## GaBP2 in P3m1, no. 156
LDA results
arithmetic mean of the Voigt and Reuss shear moduli: 85.95 GPa
VRH Young's modulus: 207.0 GPa
C11: 228.4 GPa
C12: 54.14 GPa
C13: 41.81 GPa

## Ni3P in Pm-3m
PBE+D2 results
DOS near EF (about ±0.2 eV): 0.975 states/eV per atom
avg. Fermi velocity vF: 2.254 10⁵ m/s

## zinc-blende GaP in F-43m
PW91 results
remark: without LO-TO splitting
highest-frequency Γ mode without LO–TO splitting: 353 cm⁻¹
observed: highest zone-centre phonon 364.8 cm⁻¹ (far-infrared ellipsometry)

## BaCaHf2O6 in Pmm2
CHGNet 0.3.0 (machine-learned potential) results
arithmetic mean of the Voigt and Reuss shear moduli: 62.90 GPa
VRH Young's modulus: 164.0 GPa
Poisson's ratio (Voigt–Reuss–Hill average): 0.304
aggregate compressional wave velocity VP: 5.559 km/s
shear sound speed (polycrystalline): 2.951 km/s
Debye temperature ΘD from the average sound velocity: 402.7 K

## WMo3O12 in Pm, no. 6, (001) in-plane biaxial strain of -1%
rev-vdW-DF2 results
effective mass of electrons: 0.77 m_0

## AlTaO4 in Cmmm, +2% biaxial strain in the (100) plane
GW (G₀W₀@LDA) results
calculated smallest valence-to-conduction band gap at the same k-point: 3.758 eV

## ZrTi2NiSi4 in Pmm2
GGA-PBEsol results
DOS near EF (about ±0.2 eV): 0.664 states/eV per atom

## K2CuBiBr6 in Fm-3m, at 4 GPa
GLLB-SC results
mh* (harmonic average over directions): 0.379 m_0

## cubic barium tin oxide, +2.4% biaxial strain parallel to (110), zero out-of-plane strain
PET-OMAD-S (machine-learned potential) results
E(ε) − E(0): 16.49 meV per atom
direction-averaged in-plane stress σip (positive for tension): 7.368 GPa

## MgZnO2 in P3m1, no. 156, -2% uniaxial deformation along [0001]
HSE06@PBE results
calculated band gap Eg: 3.51 eV
observed: MgZnO2 (alloy, P63mc): band gap 4.5 eV (film)

## Ag2TaNbO6 in R3, no. 146, (0001) in-plane biaxial strain of +3%
optB86b-vdW results
remark: doubtful
effective mass of electrons: 0.93 m_0

## WReTe4 in P-6m2, at 0.5 GPa
r²SCAN results
DOS near EF (about ±0.2 eV): 0.298 states/eV per atom
spin polarization near the Fermi level: 80.16 %
largest on-site spin moment: 0.861 μB

## ZnCdSi2O6 in Cm, no. 8, (010) in-plane biaxial strain of -0.75%
PBE+D3 results
effective mass of electrons: 0.31 m_0

## HgZnTe2 in R3m, no. 160
r²SCAN results
unit cell dimension a: 4.479 angstrom
c-axis lattice parameter: 22.04 angstrom
density: 6.780 g/cc
average nearest-neighbor distance: 2.700 angstrom

## α-quartz silicon dioxide in P3_221, no. 154
rSCAN results
ΔE relative to C2: -50.63 meV per atom

## A15 V3Sb
GGA-PBE results
atomic volume: 15.0 Å3/atom
observed: volume 14.71 Å³/atom (diffraction)

## WTiO4 in I-4m2, no. 119, +2% biaxial strain parallel to (001), zero out-of-plane strain
GGA-PBE results
remark: without LO-TO splitting
highest-frequency Γ mode without LO–TO splitting: 542 cm⁻¹

## HgZnS2 in R3m, no. 160
LDA results
atomic volume: 21.0 Å3/atom

## Al2PAs in R3m, no. 160
r2SCAN+D3(BJ) results
lowest optical-branch frequency at the BZ center (negative for an imaginary mode): 67.92 cm⁻¹

## InGa3AlSb5 in Imm2, no. 44, (001) in-plane biaxial strain of -1.2%
PBE+D4 results
remark: doubtful
E(ε) − E(0): 2.167 meV per atom

## GeBiTe2 in P2/m, no. 10, ordering with P2/m symmetry, 67% of pairs unlike
GGA-PBEsol results
atomic volume: 29.3 Å3/atom

## SnSi6C7 in R3m, no. 160
GGA-PBE results
mh* (harmonic average over directions): 0.616 m_0

## In6WO12 in R-3, no. 148
SCAN results
atomic volume: 12.3 Å3/atom
observed: volume 12.19 Å³/atom (diffraction)

## rocksalt aluminum nitride
PET-MAD-S 1.6+D3(BJ) (machine-learned potential) results
energy relative to wurtzite: 122.8 meV per atom

## Lu2FeCoC2 in Pmmm
PET-OMat-S (machine-learned potential) results
remark: without LO-TO splitting
highest-frequency Γ mode without LO–TO splitting: 855 cm⁻¹

## InGaO3 in R3c, R3 order with 100% unlike pairs
GGA-PBE results
density: 6.705 g/cc
average nearest-neighbor distance: 2.001 angstrom

## TlTi5Se8 in C2/m, no. 12, at 3 GPa
PET-MAD-S 1.6 (machine-learned potential) results
atomic volume: 20.5 Å3/atom
observed: TlTi5Se8 (C2/m) at ambient pressure: volume 21.22 Å³/atom (diffraction)

## Ba3SnS4 in Pm-3m, no. 221
B3LYP results
calculated band gap Eg: 2.09 eV

## rock-salt BaO in Fm-3m
rSCAN results
K0: 77 GPa
observed: bulk modulus 66.2 GPa (halite, isothermal)

## C15 Au2Na, fixed Au2Pb cell
r²SCAN results
average nearest-neighbor distance: 3.008 angstrom
average Na-site bond length (16 nearest neighbors): 3.372 angstrom

## Ni3Ag2Cu3Al4 in P3m1
MACE-MPA-0 (machine-learned potential) results
K0: 118 GPa

## colquiriite-type LiCaVF6 in P-31c
r²SCAN results
magnetization M: 0.22 μ_B/atom